According to PBEsol, WC-type MoN (P-6m2) (remark: without LO-TO splitting) has an ω_max(Γ) of 511 1/cm.

According to SevenNet-l3i5 (machine-learned potential), BaAuZn2Sn (I4mm) (remark: without LO-TO splitting) has an ω_max(Γ) of 126 1/cm.

According to HSE06, In₃Ni₂ (P-3m1) (remark: without LO-TO splitting) has an ω_max(Γ) of 201 1/cm.

At the r2SCAN+D3(BJ) level, Sb2O3 (P21/c) (-1.2% biaxial strain in the (010) plane) (remark: doubtful: it relaxed to a cell whose proportions differ from the given one's by over 8%; without LO-TO splitting) shows an ω_max(Γ) of 691 1/cm. In experiments on unstrained Sb2O3 (Pccn), the highest zone-centre phonon is 683.3 cm⁻¹ (powder, Raman).

According to HSE06+D3(BJ), Pt₃S₈Zr (P-3m1) (in the Hf₃ZrS₈ lattice) (remark: without LO-TO splitting) has an ω_max(Γ) of 345 1/cm.

At the rVV10 level, GeS₂ (P2₁/c) (in the SiS₂ lattice) (remark: without LO-TO splitting) shows an ω_max(Γ) of 405 1/cm.

At the SevenNet-l3i5 (machine-learned potential) level, Ag₃La₂Pt₄Zn (C222) ((100) biaxial strain, ε = -2%) (remark: without LO-TO splitting) shows an ω_max(Γ) of 190 1/cm.

At the r2SCAN level, PtRh2Cd (Cmmm) (on the lattice of PtRh2Zn) (remark: without LO-TO splitting) shows an ω_max(Γ) of 282 1/cm.

According to r2SCAN+D4, Cd₂O₃Sr (Immm) (remark: without LO-TO splitting) has an ω_max(Γ) of 566 1/cm.

At the EAM (force field) level, PdTa (P4/mmm) (remark: doubtful: it relaxed to a cell whose proportions differ from the given one's by over 8%; without LO-TO splitting) shows an ω_max(Γ) of 160 1/cm.

At the PBEsol level, O₂SrZn (P3₁21) (remark: without LO-TO splitting) shows an ω_max(Γ) of 625 1/cm.

According to PBEsol, Sn4SSe2Te (Cmmm) (remark: without LO-TO splitting) has an ω_max(Γ) of 160 1/cm.

At the r2SCAN level, Ag2SnS2Te (Imm2) (remark: without LO-TO splitting) shows an ω_max(Γ) of 346 1/cm.

According to r2SCAN, NbHf2SiC4 (P3m1) (on the lattice of NbTi2SiC4) (remark: without LO-TO splitting) has an ω_max(Γ) of 805 1/cm.

According to HSE06, IrNbSi (F-43m) (remark: without LO-TO splitting) has an ω_max(Γ) of 295 1/cm.

According to r2SCAN, ordered Ba₀.₅Ca₀.₅Eu₂ (P4/mmm) (remark: without LO-TO splitting) has an ω_max(Γ) of 113 1/cm.